Computed values

With LDA, we obtain for a (001)-oriented film of RhSb (thickness ≈ 10 Å, Ge substituted for the outermost Sb) a work function of 4.7 eV.

Calculations on the (10-10) surface of IrPd2Te6 in P-31m (12.3 Å film) with LDA yield a work function of 5.1 eV.

Calculations on the (11-20) surface of Ti2GaC in R3m (9.1 Å film) with HSE06 yield a work function of 2.8 eV.

Calculations on the (001) surface of NbW in P4/nmm (12.9 Å film) with PBEsol yield a work function of 4.0 eV.

Calculations on the (110) surface of YRhPdZn in F-43m, #216 (9.1 Å thick) with HLE17 yield a work function of 3.7 eV.

With r2SCAN, we obtain for the (10-10) surface of SrAu2In in P63/mmc (12.4 Å film) a work function of 3.2 eV.

Experimentally, VTe2 (P-3m1) has a work function of 4.7 eV (film, 1 layer, (001) face, 300 K, synchrotron photoemission). Calculations on a two-dimensional structure of monoclinic VTe2 (N = 2 layers) with rVV10 (remark: doubtful) yield a work function of 5.0 eV.

Calculations on the (110) surface of Y5ScCu4 in P4/mmm (4.8 Å film) with PBEsol yield a work function of 3.1 eV.

Calculations on a neutral vacant S site (site 3 of 5) in a sheet of Hf2TiS5Se (27 atoms per supercell) with r²SCAN+D3(BJ)-ATM yield a work function of 5.2 eV.

Calculations on the (001) surface of WMo2Ge6 in Fmmm, #69 (14.0 Å thick) with r2SCAN yield a work function of 4.2 eV.

Calculations on the (0001) surface of Au6GeBi2 in P-3m1 (12.3 Å film) with r2SCAN yield a work function of 4.5 eV.

Calculations on the (100) surface of Hf3Se in I-4, #82 (10.8 Å thick) with AM05 yield a work function of 2.9 eV.

Calculations on the (100) surface of LaCuRhGe2 in I-4m2, #119 (6.3 Å thick) with PBEsol yield a work function of 3.7 eV.

With HSE06, we obtain for the (010) surface of Sr2CaAu in Pnma, #62 (15.5 Å thick) a work function of 2.6 eV.

With r²SCAN+SOC, we obtain for the (10-10) surface of BaCaF2 in R-3m, #166 (5.0 Å thick) (remark: doubtful) a work function of 2.6 eV.

Calculations on the (110) surface of TiCo2Al2 in I4mm, #107 (11.9 Å thick) with PBEsol yield a work function of 4.5 eV.

With SOGGA, we obtain for the (10-10) surface of Ta4W5 in P-3m1, #164 (15.7 Å thick) a work function of 4.1 eV.

Calculations on the (100) surface of InBi3Te4 in I4/mmm, #139 (16.0 Å thick) with r2SCAN yield a work function of 3.9 eV.

With rVV10, we obtain for a two-dimensional structure of NiNb2S4Se2 in C2/m, #12 (N = 2 layers) a work function of 5.5 eV.

Calculations on the (100) surface of Zr2Co2Sn in P4/mbm, #127 (14.2 Å thick) with PBEsol yield a work function of 3.6 eV.

With LDA, we obtain for the (100) surface of MoRh2Co in I4/mmm, #139 (3.8 Å thick) a work function of 4.7 eV.

With PBEsol, we obtain for a (001)-oriented film of GdP (thickness ≈ 8 Å, Y substituted for the outermost Gd) a work function of 3.9 eV.

Calculations on the (11-20) surface of BaPtZn in P-6m2, #187 (13.2 Å thick) with PBEsol yield a work function of 2.9 eV.

With rev-vdW-DF2, we obtain for the (100) surface of CaMgPt2Al in I-4m2, #119 (8.2 Å thick) a work function of 3.9 eV.